First-principles data

| Compound | Symmetry | Case | lab value | Functional | Result |
|---|---|---|---|---|---|
| Pd2O(SO4) | I-42d, #122 | - | - | r2SCAN+rVV10 | mean atomic volume 12.0 Å³/atom |
| MgTaO3 | P-1 | - | - | DFT (r2SCAN) | calculated Eg 0.77 eV |
| TbZrVO6 | P21/c, #14 | - | - | DFT (r2SCAN) | E_f -3.34 eV per atom |
| MnCo2Ga4 | Cmmm, #65 | - | - | DFT (r2SCAN) | largest site-resolved magnetic moment 3.33 μ_B; μ_0M_s 0.00 T; absolute value of the spin polarization at EF 0.00 %; energy advantage of parallel spin alignment over the best alternative arrangement -24 meV per magnetic atom |
| BaSrGa2Se5 | Pca21, #29 | - | - | DFT (r2SCAN) | total magnetic moment per atom 0.00 μB per atom |
| NaMoRe2O6 | P-1 | - | - | DFT (r2SCAN) | crystal density 8.31 g/cm3; formation energy with respect to competing phases 50 meV per atom; energy of cohesion 5.67 eV per atom |
| Ta3SiBi2 | Cmce, #64 | - | - | r2SCAN+rVV10 | crystal density 12.44 g/cm3; formation energy with respect to competing phases 187 meV per atom; energy of cohesion 5.96 eV per atom; Fermi-level density of states 0.45 per eV per atom |
| PdS2O7 | Cmcm | (100) surface | - | r2SCAN+rVV10 | ionization energy 7.25 eV |
| Li2MnRh2O5 | P3m1, #156 | - | - | r2SCAN+U | calculated Eg 1.69 eV |
| perovskite bismuth indate | Pna21, #33 | - | - | DFT (r2SCAN) | shear elastic modulus 48 GPa; Young modulus 125 GPa |
| MgMnO2 | R-3m, #166 | - | - | DFT (r2SCAN) | shear elastic modulus 89 GPa; Young modulus 227 GPa |
| barium carbonate (BaCO3) | P-62m, #189 | - | BaCO3 (Pnma): volume 15.23 Å³/atom (298 K, diffraction) | DFT (r2SCAN) | mean atomic volume 16.6 Å³/atom |
| AlO(NO3) | F-43m, #216 | - | - | DFT (r2SCAN) | bulk elastic modulus 57 GPa |
| Ba2ZnSb2 | Ibam | - | volume 35.37 Å³/atom (200 K, diffraction) | r2SCAN+rVV10 | mean atomic volume 35.6 Å³/atom |
| DyZr3N2 | Amm2, #38 | - | - | DFT (r2SCAN) | mean atomic volume 17.0 Å³/atom |
| MnHf(BO3)2 | R-3, #148 | - | - | r2SCAN+U | shear elastic modulus 70 GPa; Young modulus 182 GPa |